Simulation summary

Task: estimate the r²SCAN+rVV10 result for barytocalcite barium calcium carbonate.
Answer: hole polaron level depth (ε_pol − E_VBM) 2.03 eV and stabilisation energy of the self-trapped hole relative to the delocalised hole 0.80 eV

Q: What does r²SCAN give for Ca48Ge7MoO64 (Fm-3m, cubic) (remark: the magnetic order is undecided)?
A: The net spin moment is 0.02 μB/atom.

Task: estimate the r²SCAN result for ordered Ge0.25Si0.75 (P-4m2, tetragonal).
Answer: cell volume per atom 20.7 Å3/atom

Task: estimate the r²SCAN result for Li2GeO3 (Cmc21).
Answer: hole polaron level depth (ε_pol − E_VBM) 2.36 eV and stabilisation energy of the self-trapped hole relative to the delocalised hole 0.90 eV

Task: estimate the HSE result for Na4Ge2Te5 (P-1, triclinic).
Answer: calculated Eg (direct) 1.75 eV and calculated E_gap with SO coupling 1.61 eV

Task: estimate the r²SCAN result for MgPt7 (Fm-3m, cubic).
Answer: shear modulus 73 GPa and elastic modulus 199 GPa

Task: estimate the r²SCAN result for Ti16Fe15Bi (Fm-3m, cubic).
Answer: shear modulus 49 GPa and elastic modulus 129 GPa

Task: estimate the r²SCAN result for NaTeF5 (sodium pentafluorotellurate(IV)) (Pnma, orthorhombic).
Answer: calculated energy gap 5.95 eV

Task: estimate the r²SCAN result for LaCo4Ni (P-6m2, hexagonal).
Answer: cell volume per atom 14.5 Å3/atom

Task: estimate the RPBE result for InAsS(1 0 0) surface (P21/m, monoclinic).
Answer: E_ads(C) from RPBE 4.65 eV

Task: estimate the r²SCAN result for Zr3AlN(1 3 0) surface (Cmcm, orthorhombic) (remark: on (130), next to Zr).
Answer: r2SCAN E_act for H2O_ads dissociation 0.38 eV and r2SCAN transition-state energy for H2O dissociation -0.598 eV

Task: estimate the r²SCAN+rVV10 result for Pb7Bi4Se13 (C2/m, monoclinic).
Answer: cell volume per atom 29.1 Å3/atom
Measurements on it find a volume of 28.80 Å³/atom (300 K, diffraction).